First-principles data

When FeNbS4 (iron niobium sulfide) (P-6m2) is calculated with r2SCAN+rVV10, the net moment is 0.26 μB per atom.
When CoPd (R-3m) (+2% uniaxial strain along [0001]) is calculated with DFT-PBE, the net moment is 1.09 μB per atom. As measured, unstrained CoPd (alloy, Fm-3m) has a saturation moment per atom of 1.165 μB (magnetic induction).
We ran PBE+U on Cs4CaNi3F12 (cesium calcium nickel fluoride) (R-3m) and found that its net moment is 0.30 μB per atom.
When MgCu2Zn3O6 (magnesium copper zinc oxide) (R3) is calculated with DFT-PBE, the net moment is 0.17 μB per atom.
We ran DFT-PBE on MnFePtPd (Pmmm) (on the lattice of MnFePtNi) and found that its net moment is 0.00 μB per atom.
When Mn3GaN (manganese gallium nitride) (P4/mmm) is calculated with DFT-PBEsol (remark: not the ground state), the net moment is 0.00 μB per atom.
We ran PBE+U on Rb2TlFeF6 (rubidium thallium iron fluoride) (Fm-3m) and found that its net moment is 0.00 μB per atom.
We ran DFT (LDA) on La3TiAl2O9 (P4/mmm) and found that its net moment is 0.00 μB per atom.
When double perovskite OsLiBa2O6 is calculated with TPSS, the net moment is 0.09 μB per atom.
When the La-Mn-Al compound La2MnAl8 (P4/mmm) is calculated with r2SCAN+rVV10, the net moment is 0.22 μB per atom.
We ran DFT-PBE on a sheet of VSSe and found that its net moment is 0.30 μB per atom.
When CaV4O8 (calcium vanadium oxide) (R-3m) is calculated with DFT-PBEsol, the net moment is 0.32 μB per atom.